Computed values

Calculations on TaFeRuIn (F4̄3m) with r2SCAN+rVV10 yield a site magnetic moment (max.) of 2.27 μB, a magnetization of 0.00 T, an absolute value of the spin polarization at EF of 0.00 % and a min(E_non-FM) − EFM of -27 meV per magnetic atom.
With r²SCAN, we obtain for Ti₃CdN (Pm3̄m) a site magnetic moment (max.) of 0.25 μB, a magnetization of 0.00 T, an absolute value of the spin polarization at EF of 0.00 % and a min(E_non-FM) − EFM of -5 meV per magnetic atom.
Calculations on SrNiH3 (Cmcm) with r²SCAN yield a site magnetic moment (max.) of 0.37 μB, a magnetization of 0.00 T and a min(E_non-FM) − EFM of -21 meV per magnetic atom.
With r²SCAN, we obtain for MgSnVO₃F₃ (Pca2₁) (remark: the magnetic order is undecided) a site magnetic moment (max.) of 1.48 μB, a magnetization of 0.23 T and a min(E_non-FM) − EFM of 0.0 meV per magnetic atom.
Calculations on FeOBr (Pmmn) with r2SCAN+U yield a site magnetic moment (max.) of 3.86 μB, a magnetization of 0.00 T and a min(E_non-FM) − EFM of -103 meV per magnetic atom.
With r2SCAN+U, we obtain for Cs₂Cu₂W₃O₁₂ (P2₁2₁2₁) (remark: the magnetic order is undecided) a site magnetic moment (max.) of 0.77 μB, a magnetization of 0.00 T and a min(E_non-FM) − EFM of -1 meV per magnetic atom.
Calculations on Nd₃Ni₂TaO₉ (P2₁/c) with r²SCAN (remark: 4f moments left out) yield a site magnetic moment (max.) of 1.59 μB, a magnetization of 0.00 T and a min(E_non-FM) − EFM of -94 meV per magnetic atom.
Calculations on MgV₂O₅ (Cmcm) with r2SCAN+U yield a site magnetic moment (max.) of 0.70 μB, a magnetization of 0.00 T and a min(E_non-FM) − EFM of -3 meV per magnetic atom.
Calculations on Fe6Ge16Si3 (R-3m) with r²SCAN (remark: the magnetic order is undecided) yield a site magnetic moment (max.) of 2.78 μB, a magnetization of 0.32 T, an absolute value of the spin polarization at EF of 5 % and a min(E_non-FM) − EFM of 0.0 meV per magnetic atom.
Calculations on Gd₃O₃N (P3̄1m) with r²SCAN (remark: the magnetic order is undecided) yield a site magnetic moment (max.) of 6.79 μB, a magnetization of 0.00 T and a min(E_non-FM) − EFM of -4 meV per magnetic atom.
With r²SCAN, we obtain for Sm₅YN₄ (R3̄m) (remark: 4f moments left out; the magnetic order is undecided) a site magnetic moment (max.) of 0.25 μB, a magnetization of 0.00 T, an absolute value of the spin polarization at EF of 0.00 % and a min(E_non-FM) − EFM of -3 meV per magnetic atom.
Calculations on Ti₂O₃ (Pbcn) with r2SCAN+U yield a site magnetic moment (max.) of 0.68 μB, a magnetization of 0.00 T and a min(E_non-FM) − EFM of -16.8 meV per magnetic atom.
Calculations on Ni₂O₃ (R3̄) with r2SCAN+U yield a site magnetic moment (max.) of 1.55 μB, a magnetization of 0.51 T and a min(E_non-FM) − EFM of 3.9 meV per magnetic atom.
Calculations on TiV₂O₆ (P2₁) with r2SCAN+U (remark: the magnetic order is undecided) yield a site magnetic moment (max.) of 0.82 μB, a magnetization of 0.26 T and a min(E_non-FM) − EFM of 0.0 meV per magnetic atom.
Calculations on Ag₂NiSnO₄ (P2/m) with r2SCAN+U yield a site magnetic moment (max.) of 1.69 μB, a magnetization of 0.00 T and a min(E_non-FM) − EFM of -5 meV per magnetic atom.
With r²SCAN, we obtain for ZnNi₂O₃ (P3̄m1) a site magnetic moment (max.) of 1.60 μB, a magnetization of 0.00 T and a min(E_non-FM) − EFM of -90 meV per magnetic atom.
Calculations on KFePtO4 (P2/c) with r2SCAN+U yield a site magnetic moment (max.) of 3.99 μB, a magnetization of 0.00 T and a min(E_non-FM) − EFM of -1 meV per magnetic atom.
With r²SCAN, we obtain for FeB2 (P6/mmm) a site magnetic moment (max.) of 1.84 μB and a magnetization of 0.99 T.
With r2SCAN+U, we obtain for V₁₁SiO₂₄ (P1̄) a site magnetic moment (max.) of 0.85 μB, a magnetization of 0.37 T and a min(E_non-FM) − EFM of 1 meV per magnetic atom.
With r²SCAN, we obtain for Co₂Ni₃Ag₇Al₄Ge₂ (P4/mmm) (remark: the magnetic order is undecided) a site magnetic moment (max.) of 0.91 μB, a magnetization of 0.08 T, an absolute value of the spin polarization at EF of 1 % and a min(E_non-FM) − EFM of 1 meV per magnetic atom.
With r²SCAN, we obtain for Mn₂Fe₃Ni₃ (P4/mmm) a site magnetic moment (max.) of 3.75 μB, a magnetization of 2.29 T, an absolute value of the spin polarization at EF of 52 % and a min(E_non-FM) − EFM of 38 meV per magnetic atom.
Measurements on CoNi (alloy, Fm-3m) find an ordered moment of 1.8 μB (for Co, neutron diffuse scattering) and a saturation moment per atom of 1.235 μB (magnetic induction). Calculations on CoNi (R3̄m) with r²SCAN yield a site magnetic moment (max.) of 1.96 μB, a magnetization of 1.39 T, an absolute value of the spin polarization at EF of 73 % and a min(E_non-FM) − EFM of 94.5 meV per magnetic atom.
Calculations on Bi3Te (P-3m1) with r2SCAN+rVV10 yield a site magnetic moment (max.) of 0.37 μB, a magnetization of 0.00 T and an absolute value of the spin polarization at EF of 0.00 %.
Calculations on VO (Pm3̄m) with r²SCAN yield a site magnetic moment (max.) of 0.63 μB, a magnetization of 0.05 T, an absolute value of the spin polarization at EF of 15 % and a min(E_non-FM) − EFM of -7.7 meV per magnetic atom.